First-principles data

Crystal	Space group	System	lab value	Method	Remark	Average volume per atom [Å3/atom]
As1 Hg1 Sb1	No. 156	-	-	mBEEF	-	26
C1 Ge4	No. 160	+3% equibiaxial strain in (0001)	-	r²SCAN+SOC	-	19
Au3 Ca1 Si1	No. 107	-	-	mBEEF	-	20
Ga1 Mn2 W1	No. 225	-	-	r²SCAN+rVV10	-	14
Cd1 O3 Sr2	No. 164	-	-	LAK	-	16
LiCdSb	P63mc	-	-	PET-OMat-S+D3(BJ) (machine-learned potential)	-	23
Co2 Mn1 Ta2 V1	No. 12	-	-	DFT (PBEsol)	-	13
Al8 Ca1 Cd1 O14	No. 5	uniaxial [010] strain of +1.5%	-	PET-OMat-S (machine-learned potential)	-	13
fcc Ir	Fm-3m	-0.8% uniaxial strain along [110]	unstrained Ir (Fm-3m): volume = 14.15 Å³/atom (diffraction)	rMS-RPBEl	-	14
C1 Ga2 Mn2 Y1	No. 123	uniaxial [100] strain of -1%	-	MACE-MPA-0 (machine-learned potential)	-	14
Cu4 Hf1 Pt1	No. 216	-	-	DFT (r2SCAN)	-	13
Ba2 S1 Se1	No. 166	uniaxial [0001] strain of -2.4%	-	DFT (r2SCAN)	-	35
Cd1 Ga4 O8 Zn1	No. 12	-	-	GFN1-xTB (tight binding)	-	11
Mg3 Sc1 Y2	No. 123	-	-	DFT (r2SCAN)	-	26
O4 Se1 Sr1	No. 88	-0.75% equibiaxial strain in (001)	unstrained O4 Se1 Sr1 (P21/c): volume = 14.52 Å³/atom (diffraction)	DFT-LDA	-	13
Mo2 Pt1 Rh1	No. 47	-	-	DFT (PBEsol)	-	15
Ag1 Pb1 Sb1	No. 216	-	-	DFT (PBEsol)	-	27
Al3 Cu1 Ti4	No. 156	-	-	EAM (force field)	-	17
Cd3 Lu2 Y1	No. 164	-	-	DFT (PBEsol)	-	24
Bi1 Cs1 Li2	No. 59	-	-	DFT (r2SCAN)	-	34
Cs1 In1 Se2	No. 119	-	-	DFT (r2SCAN)	-	33
As1 Bi1 Lu2 O8	No. 5	-	-	SevenNet-0 (machine-learned potential)	-	12
In4Sb3Se	Pmm2	-	-	DFT (PBEsol)	-	27
Mo5 Nb4 Ta2 W1	No. 139	-	-	PET-OMAD-S (machine-learned potential)	-	16
CaLu2AlO	P4/mmm	-	-	hybrid DFT (HSE06)	-	20
In4 Ni1 Rh2	No. 139	-	-	DFT (r2SCAN)	-	18
As1 Br3 Ca3	No. 221	-	-	PET-OMat-S (machine-learned potential)	-	30
hexagonal close-packed Ru	-	uniaxial [11-20] strain of +3%	unstrained Ru (P63/mmc): volume = 13.55 Å³/atom (diffraction)	vdW-DF3-opt2	-	14
Cd3 La2 Zn1	No. 187	-	-	DFT (PBEsol)	-	24
F6 Sb1 Tl1	No. 148	-	-	DFT (PBEsol)	doubtful: two programs disagree under PBEsol	17
Cu1 Ni3 Si2	No. 191	-	-	DFT (r2SCAN)	-	13
alpha-NaAlO2	-	-	-	PBEsol+D3	-	9